DFT results

Ga(CO3)F (space group P21) by r2SCAN+rVV10 -> volume per atom 9.5 A^3/atom
Mn2TiWO6 (space group P1) by HSE06 hybrid DFT -> volume per atom 11.2 A^3/atom
Y₃MgSn₂ (space group Pmmn, #59) by r2SCAN meta-GGA -> volume per atom 27.7 A^3/atom
CdI2-type titanium ditelluride by r2SCAN+rVV10 -> volume per atom 27.3 A^3/atom; vs measured: volume = 26.76 Å³/atom (diffraction)
MgVBe₂ (space group Pmm2, #25) by r2SCAN meta-GGA -> volume per atom 13.0 A^3/atom
Ho₂CrO₂S₄ (space group P2₁/c, #14) by r2SCAN+rVV10 -> volume per atom 16.4 A^3/atom
In₂WN₂ (space group P6̄, #174) by r2SCAN meta-GGA -> volume per atom 16.4 A^3/atom
NiIn₂Sb₃ (space group P6₃/mmc, #194) by r2SCAN+rVV10 -> volume per atom 24.7 A^3/atom